When the (100) surface of MgMnGe (P4/nmm) (3.9 Å film) is calculated with PBE, the computed band gap E<sub>g</sub> is 0.00 eV. We ran HSE06@PBE on the (100) face of CdMgO<sub>3</sub>Zn (#44) (10.0 Å film) and found that its computed band gap E<sub>g</sub> is 2.28 eV. We ran PBE on As<sub>2</sub>Ga<sub>3</sub>P (#119) and found that its computed band gap E<sub>g</sub> is 0.59 eV. We ran PBE0@PBE on ordered Hf<sub>0.5</sub>Zr<sub>0.5</sub>O<sub>2</sub> (#11) and found that its computed band gap E<sub>g</sub> is 6.97 eV. We ran PBEsol on Al<sub>3</sub>As<sub>3</sub>GaIn<sub>2</sub>P<sub>3</sub> (#8) and found that its computed band gap E<sub>g</sub> is 1.27 eV. When a sheet of CaCdH<sub>4</sub>O<sub>4</sub> (#10) (1 layer) is calculated with HSE06@PBE, the computed band gap E<sub>g</sub> is 4.44 eV. When the (100) face of CoCu<sub>2</sub>O<sub>3</sub> (#59) (3.8 Å film) is calculated with PBE (remark: not the ground state), the computed band gap E<sub>g</sub> is 0.20 eV. When CoCu2O3 (Pmmn) is measured, the band gap is 1.34 eV (nanostructure, diffuse reflectance). When O<sub>3</sub>W (#167) is calculated with PBE0@PBE, the computed band gap E<sub>g</sub> is 2.71 eV. As measured, O3W (P21/c) has a band gap of 2.8 eV (n-type).